Calculated properties

HSE06 gives As-site Sb in hexagonal Rh6SrGeAs3 in P-6m2 (1 out of 9) an electronic DOS in a window of about ±0.4 eV centered on the Fermi energy of 0.343 states/eV per atom. HSE06 gives tetragonal Cu3Au (100) in I4/mmm (d_slab = 5.6 Å) a calculated band-gap energy of 0.00 eV. When bulk Cu3Au (Fm-3m) is measured, the band gap is 0 eV (a metal, no gap). LDA gives a (0001) film of Ga2PAs (about 13 Å thick, with In for the outermost Ga) a work function φ of 4.52 eV. PBEsol predicts that triclinic Mg2Ca7SN5 in P1 (middle pair) (remark: doubtful: the reference from which the result counts may be unsound) has an E_int of the pair (< 0 for attraction) of 0.351 eV. SevenNet-0 (machine-learned potential) gives Al-site Cd in tetragonal Al2Co in P4/mmm (1 out of 16) a ΔE_sub of 1.23 eV. vdW-DF-C09 gives neutral Al on the Sb site (site 1 of 3) in tetragonal Al3In2Sb5 in I-4m2 (30-atom cell, chemical potentials of the pure elements) (remark: doubtful: it includes the strain energy of another functional's geometry) a defect formation energy of 2.43 eV. HSE06 predicts that Y-site Mn in fergusonite NbYO4 (1 out of 4) (remark: doubtful: it includes the strain energy of another functional's geometry) has a ΔE_sub of 6.90 eV. r²SCAN predicts that orthorhombic NbLu3O7 in Cmcm (remark: doubtful) has an electron effective mass m* of 2.14 m₀. r2SCAN+D3(BJ)-ATM gives tetragonal Cu2Mg2Ca (100) in I4/mmm (d_slab = 8.3 Å) (remark: doubtful) an electronic DOS in a window of about ±0.2 eV centered on the Fermi energy of 0.499 states/eV per atom. r²SCAN predicts that the (110) surface of Sc4RuPd3 in P4/mmm (4.5 Å film) has a work function φ of 3.61 eV. r²SCAN gives a neutral Cu vacancy (site 1 of 3) in orthorhombic Ga4Cu3InO8 in Pmm2 (simulation box of 32 atoms) a mean outward displacement of first-shell atoms from the defect site of 0.080 angstrom and a displacement d_max of the most displaced host atom of 0.083 angstrom. r²SCAN gives W substituting for Sc in ScZn2 in P-62m (1 in 9) a ΔE_sub of 2.62 eV. r²SCAN gives orthorhombic LaSO (110) in Cmce (d_slab = 8.0 Å) an ionization energy of 3.94 eV. MS0 gives the (100) surface of Be3ZnO4 in I-42m (10.0 Å film) an electron affinity (EA) of 5.96 eV. MS2 gives Zn substituting for Sn in A15 Nb3Sn in Pm-3n (1 in 8) (remark: doubtful: the average over energy may be far from the value at the Fermi level itself, and can even change the other way) an electronic DOS in a window of about ±0.4 eV centered on the Fermi energy of 1.163 states/eV per atom. PBEsol gives CuAg3Sb4 in Cm a calculated band-gap energy of 0.00 eV. r²SCAN predicts that a neutral Ta vacancy (13-fold site) in tetragonal CrTa3 in P4/mmm (simulation box of 32 atoms) has an electronic DOS in a window of about ±0.4 eV centered on the Fermi energy of 1.127 states/eV per atom. LDA gives orthorhombic Ni2Fe3 (100) in Pmna (d_slab = 8.0 Å) a work function φ of 4.82 eV. PBEsol gives a neutral Sn vacancy (9-fold site) in hexagonal SnPd2 in P-62m (simulation box of 27 atoms) an electronic DOS in a window of about ±0.4 eV centered on the Fermi energy of 0.419 states/eV per atom. PET-OMat-S (machine-learned potential) predicts that monoclinic Pb4Li4YGdCa2 in C2/m has an incompressibility of 36 GPa. r2SCAN+SOC gives tetragonal AlPd2Y2 (101) in P4/mbm (d_slab = 11.7 Å) a calculated band-gap energy of 0.00 eV. PET-OMAD-S+D3(BJ) (machine-learned potential) predicts that a freestanding sheet of monoclinic Mo3W2Se10 in Cm (2 layers thick) has a cleaving energy of 0.90 J/m². LDA gives cubic CuZn in Fd-3m a mean atomic volume of 12.1 Å³ per atom. In the lab, CuZn (Pm-3m) shows a volume of 12.77 Å³/atom (diffraction). TASK gives Sm-type Li (0001) (d_slab = 22.3 Å) (remark: doubtful: the run may have ended in a false, metastable or unconverged electronic or spin state) a work function φ of 3.01 eV. As measured, Li (phase not stated) has a work function of 2.9 eV (polycrystal, not well substantiated, field emission). r²SCAN gives V substituting for Ta in Cs2TaClBr5 in I4mm (1 in 4) (remark: doubtful: the run may have ended in a false, metastable or unconverged electronic or spin state) an electronic DOS in a window of about ±0.4 eV centered on the Fermi energy of 0.314 states/eV per atom, a spin polarization near the Fermi level of 86.63 % and a maximum local spin moment of 2.167 μ_B. MS-PBEl predicts that the (11-20) surface of Pt2PdGe4 in R-3m (9.9 Å film) (remark: doubtful: it includes the strain energy of another functional's geometry) has a γ_surf of 0.98 J/m². PET-MAD-S 1.6 (machine-learned potential) predicts that tetragonal CaSr2 (110) in I4/mmm (d_slab = 14.5 Å) has a γ_surf of 0.42 J/m². r²SCAN predicts that the (100) surface of Sc2ZrO in Cmmm (4.8 Å film) has a work function φ of 3.48 eV. HISS+SOC gives orthorhombic Al2BAs3 (010) in Imm2 (d_slab = 11.4 Å) a calculated minimum vertical band gap of 1.815 eV. optB86b-vdW gives Zr-site Ta in hexagonal Al3Zr2Hf2 in P6/mmm (1 out of 12) (remark: doubtful: it includes the strain energy of another functional's geometry) a ΔE_sub of 0.77 eV. PBEsol gives rhombohedral Al2AsSb (010) in R-3m (d_slab = 3.8 Å) a γ_surf of 0.54 J/m². r²SCAN gives the (001) surface of Li2O in Pnma (14.6 Å film) a γ_surf of 0.72 J/m².